Computed values

According to DFT-r2SCAN, K<sub>3</sub>ZrBBr<sub>10</sub> in R3c has a heat of formation of -1.52 eV atom⁻¹.

At the r²SCAN+rVV10 level, BaCaCdSb<sub>2</sub> in Cmc2<sub>1</sub> shows a mean atomic volume of 32.8 Å³/atom.

At the DFT-r2SCAN level, LiFe<sub>3</sub>N in Pm-3m shows a heat of formation of -0.01 eV atom⁻¹.

According to DFT-PBE, emplectite BiCuS<sub>2</sub> has a density of 6.20 g cm⁻³, a decomposition energy (negative if stable) of -9 meV/atom and a cohesive energy (E<sub>coh</sub>) of 3.33 eV atom⁻¹. Experiment gives BiCuS2 (Pnma) a density of 6.38 g/cm³ (emplectite).

At the r²SCAN+U+rVV10 fit to orders, mean field level, vanadium tetrafluoride in Cmme shows a molecular-field Néel point (fit to ordered spin states) of 89 K.

At the r²SCAN+U+rVV10 level, K<sub>2</sub>CuMnCl<sub>6</sub> in Cmc2<sub>1</sub> shows a mean atomic volume of 23.2 Å³/atom.

According to r²SCAN+rVV10, Cs3Sb2I9 in P-3m1 has a density of 4.70 g cm⁻³, a decomposition energy (negative if stable) of -49 meV/atom and a cohesive energy (E<sub>coh</sub>) of 2.53 eV atom⁻¹.

At the r²SCAN+rVV10 level, La<sub>2</sub>CCl<sub>2</sub> in R-3m shows a heat of formation of -1.68 eV atom⁻¹.

According to DFT-r2SCAN, LuTh<sub>2</sub>SbO<sub>4</sub> in P4/mmm has a net spin moment of 0.00 μB per atom.

At the DFT-PBE level, TiV<sub>2</sub>Mo in Fm-3m shows a rigidity modulus of 33 GPa and a Young's modulus of 93 GPa.

At the DFT-HSE06 level, LiNbNi<sub>2</sub>Sb<sub>2</sub> in I-42d shows a computed minimum vertical gap between the valence and conduction bands of 0.88 eV.

At the r²SCAN+D4 level, C<sub>3</sub>O<sub>3</sub>N<sub>3</sub>Br<sub>3</sub> in Cm shows a mean atomic volume of 17.1 Å³/atom.

According to r²SCAN+U, Rb2ZnCrF6 in P4/mbm has a heat of formation of -2.85 eV atom⁻¹.

According to DFT-PBE, β-LuAlB<sub>4</sub> has a bulk modulus of 182 GPa.

According to a learned potential, on a structure that the potential relaxed and DFT didn't, trisodium borate in Cc has an equilibrium volume V<sub>0</sub> from ML force field relaxation only (no DFT relaxation) of 11.95 Å³/atom, a MLFF formation energy E<sub>form</sub> of the MLFF-optimised structure without DFT re-optimisation of -2.183 eV atom⁻¹ and a ML-potential decomposition energy (negative if stable, structure relaxed by the potential and not by DFT) of 47 meV/atom. In experiments on Na3BO3 (P21/c), the volume is 12.18 Å³/atom (diffraction).

According to r²SCAN+rVV10, RbSc2F7 in Cmmm has a bulk modulus of 87 GPa.